First-principles data

BaGa5Ir2 [#71]; MACE-MPA-0 (machine-learned potential); formation enthalpy -0.51 eV per atom
NbS6TiV [#146], on the lattice of VHfNbS6; optB88-vdW; magnetic moment per atom 0.18 Bohr magnetons per atom
CdMg3P3Rb [#25]; HSE06; calculated bandgap 1.83 eV
CrPt4Zn [#123]; PBEsol (remark: not the ground state); formation enthalpy -0.31 eV per atom
C3Hf4 [#166]; PBEsol; density of states within about 0.2 eV of the Fermi energy 0.348 states/eV per atom; G_Hill 111.0 GPa; Hill-averaged Young's modulus 277.5 GPa; second-order elastic constant C11 418.8 GPa; second-order elastic constant C12 89.18 GPa; second-order elastic constant C13 76.47 GPa
Ga3MgPt4 [#166], at 8 GPa; SevenNet-0 (machine-learned potential); V/N 14.9 Å³/atom
NbY5Zn6 [#71]; r²SCAN; formation enthalpy -0.28 eV per atom
hexagonal Gd2O3, +1.6% biaxial strain in the (11-20) plane, other dimensions held; HSE06; maximum site-projected spin moment 6.846 μB
Hf3Ir [Pm-3n]; LAK; V/N 19.8 Å³/atom
ordered Hg0.25Cd0.75S [#160]; AM05 (remark: doubtful: it includes the strain energy of another functional's geometry); formation enthalpy -0.49 eV per atom
C23H12F3NO6Se4 [P-1], on the lattice of C23H12F3NO6S4; rVV10; mean nearest-neighbour (NN) spacing 1.277 Å; mean bond length between the Se site and its 2 nearest neighbours 1.916 Å
Co2CuPtRu2Si6 [#6]; MACE-MPA-0 (machine-learned potential) (remark: doubtful: it relaxed to a cell whose proportions differ from the given one's by over 8%); bulk modulus B 135 GPa
ordered Ge2ZnO2Br1.5Cl0.5 [#1]; r2SCANh; calculated minimum direct band gap 3.370 eV
Co9GaSc2 [#123]; PBEsol; second-order elastic constant C13 171.7 GPa; second-order elastic constant C33 203.9 GPa; second-order elastic constant C44 85.17 GPa; maximum site-projected spin moment 1.616 μB; isotropic Poisson ratio (VRH) 0.374; longitudinal sound speed in the polycrystalline material 5.542 km s⁻¹
AlMo4TiW2 [#160], -2% uniaxial strain along [0001]; EAM (force field); V/N 16.1 Å³/atom
IrCo2Pt2 [P4/n]; r²SCAN; density of states within about 0.4 eV of the Fermi energy 0.955 states/eV per atom; spin polarization P close to the Fermi level -36.73 %; maximum site-projected spin moment 2.116 μB
Al6MoNb [#123], -3% uniaxial strain along [001]; rVV10; density of states within about 0.2 eV of the Fermi energy 0.513 states/eV per atom; energy relative to the unstrained structure 10.37 meV/atom; stress along the uniaxial loading direction (positive for tension) -7.220 GPa
Ba3In2O6 [I4/mmm], -1.5% uniaxial strain along [100]; PET-OMAD-S (machine-learned potential); V/N 17.1 Å³/atom; vs experiment: unstrained Ba3In2O6 (I4/mmm): volume = 17.33 Å³/atom (diffraction)
K4Se4Th [#12]; HSE06; formation enthalpy -1.53 eV per atom
NbRh [#51]; LDA; density of states within about 0.4 eV of the Fermi energy 0.910 states/eV per atom
CuN2Na5 [#139], +1% uniaxial strain along [001]; r²SCAN; V/N 23.1 Å³/atom
Se8Sn2TaTi [#12]; OFR2; density of states within about 0.4 eV of the Fermi energy 0.378 states/eV per atom
CrNiW [#74], +2% biaxial strain in the (010) plane; r²SCAN (remark: doubtful); energy relative to the unstrained structure 12.05 meV/atom
GaLiS2 [#122]; r²SCAN; conduction-band effective mass 0.38 m_e